Calculated properties

Crystal; Space group; Case; Functional; Remark; Result; measured
ε-FeSi; P213; (100) surface; DFT-r2SCAN; -; electron work function 4.39 eV; -
orthorhombic Zr₃Ga₅; Cmcm; -; DFT-r2SCAN; -; heat of formation -0.67 eV/atom; -
tetragonal PbMnO₃; P4mm; -; r2SCAN+U; -; "largest atom-resolved magnetic moment 2.56 μ_B; μ0M 0.58 T; magnitude of the spin polarisation P at the Fermi energy 77 %; energy gain of the FM state over the most stable alternative spin configuration 11 meV per magnetic atom"; -
orthorhombic LiZr₂Os₃Si₃; Amm2; (131) slab; PET-MAD, on structures that it relaxed and DFT didn't; on the Si side of (131), with the saddle 0.21 eV below the gas; N₂ dissociation barrier starting from the gas-phase molecule, with energies and relaxed structures from a machine-learned interatomic potential 0.00 eV; -
CeP; Fm-3m; -; r2SCAN+rVV10; -; mean atomic volume 25.6 Å³ per atom; volume 25.63 Å³/atom (diffraction)
Cu2ZnI4; I-4; -; DFT-HSE06; -; calculated minimum direct band gap 2.93 eV; Cu2ZnI4 (I-42m): band gap 3.1 eV (film, optical absorption)
−1%-strained cubic SiC(111) with its carbon face fully functionalized by equal numbers of CN groups, NC groups and P atoms; -; -; VASP (PBE); counted from the hydrogen-terminated face; surface stress change Δτ -5.32 N/m; -
33 nm As-doped Si (3×10²⁰ cm⁻³) on B-doped Si (5×10¹⁸ cm⁻³) after annealing at 1250 °C for 0.05 s with 5 times the interstitial concentration; -; -; our DFT code (PBEsol); -; "drive-in 9.38 nm; sheet resistance (Rsh) 162 Ω/sq; abruptness at the junction 1.87 nm/decade; active dopant concentration at zero depth 24.6 10¹⁹ cm⁻³"; -
BaSc3Sb2; P4/nmm; (001) surface; DFT-PBE; -; electron work function 2.19 eV; -
orthorhombic WPt; Pmma; (001) slab; DFT-PBE; -; E_surf 2.20 J/m^2; -
hexagonal URuAl; P6̄2m; -; DFT-PBE; -; "theoretical density 11.08 g/cm3; energy relative to the most stable decomposition products 63 meV atom⁻¹; cohesive energy of the solid 5.85 eV/atom; D(EF) 1.81 per eV per atom"; -
Cs₂LiInF₆ doped with trivalent chromium at an applied pressure of 4 GPa; -; -; embedded-cluster CASCI(3,5) on r2SCAN orbitals; -; "²E level 1.947 eV; ⁴T_2 Stokes shift 0.377 eV; photon energy of the emitted light 1.392 eV"; -